compound  symmetry  system  experiment  theory  result
monoclinic Zn3GeO5  C2/m  -  -  r²SCAN  volumetric mass density 6.17 g/cm3; E_hull (compound itself excluded from the hull) 92 meV per atom; atomisation energy per atom 4.13 eV atom⁻¹
monoclinic Ga2Au2SiO4  Cm  non-spin-polarized  -  r²SCAN  V/N 16.2 Å3/atom
FeO  P42/mmc  -  FeO (Fm-3m): ordered moment 4.03 μB (for Fe, for the composition Fe₀.₉₉O, at 8 K, by neutron diffraction, on a powder)  HSE  maximum local magnetic moment 3.41 μB; saturation magnetisation μ_0M_s 0.00 T; energy of the lowest non-ferromagnetic order relative to the ferromagnetic state -80 meV per magnetic atom
orthorhombic Zn3PtPdIrCoCr  Pmma  -  -  r²SCAN  V/N 13.3 Å3/atom
triclinic RhZnLa2Se6  P1  -  -  r2SCAN+rVV10  E_hull (compound itself excluded from the hull) 57 meV per atom; atomisation energy per atom 4.66 eV atom⁻¹
monoclinic In2PdSe4  P21/c  -  -  r2SCAN+rVV10  volumetric mass density 6.28 g/cm3; E_hull (compound itself excluded from the hull) 6 meV per atom; atomisation energy per atom 3.52 eV atom⁻¹
monoclinic HgBrF2  P21/c  -  -  r²SCAN  heat of formation -1.11 eV atom⁻¹
rhombohedral SrO (strontia)  R3m  -  -  r2SCANh  net magnetization 0.00 μ_B/atom
monoclinic TiNi2Si2Bi  Pm  -  -  r²SCAN  heat of formation -0.49 eV atom⁻¹
monoclinic MoAg2K8S8  C2  -  -  r²SCAN  heat of formation -1.04 eV atom⁻¹
Cu9Mg8Fe3Sb4O27  P1  -  -  r2SCAN+U  heat of formation -1.85 eV atom⁻¹
Zr3CoC3  Pmmm  (001) surface  -  GGA-PBEsol  specific surface energy 2.18 J/m^2